Simulation summary

| compound | symmetry | system | method | remark | result | measured |
|---|---|---|---|---|---|---|
| VTaC2 | P4/mmm | - | PBE | - | B_0 308 GPa | - |
| manganese diboride | P6/mmm | - | r2SCAN | - | electronic DOS in a window of about ±0.4 eV centered on the Fermi energy 0.137 states/eV per atom; maximum local spin moment 2.792 μ_B | ordered moment = 2.6 μB (for Mn, 77 K) |
| schiavinatoite (BNbO4) | - | - | MACE-MPA-0 (machine-learned potential) | - | volume per atom 9.2 Å3/atom | volume = 8.81 Å³/atom (diffraction) |
| B20 CoGe | P213 | neutral Ge vacancy, 32-atom cell | LDA | doubtful: the moment doesn't fit the electron count, so bands are partly filled on this k-mesh | total magnetic moment per cell 2.671 μ_B; maximum local spin moment 0.293 μ_B | - |
| As4Se3S3 | - | freestanding sheet | HSE06 | doubtful | EA 3.53 eV | - |
| PtSSe | C2/m | freestanding sheet, 2 layers | LDA | - | valence band maximum below the vacuum level 5.50 eV | - |
| indium | Im-3m | (001) surface, 11.5 Å film | PBE | - | electronic DOS in a window of about ±0.2 eV centered on the Fermi energy 0.543 states/eV per atom | - |
| rock-salt NaBr | Fm-3m | (001) surface, 15.1 Å film | PBEsol | doubtful: it includes the strain energy of another functional's geometry | surface energy per unit area 0.15 J/m^2 | surface energy = 0.178 J/m² ((001) face, extrapolated to 0 K, cleavage or contact angle) |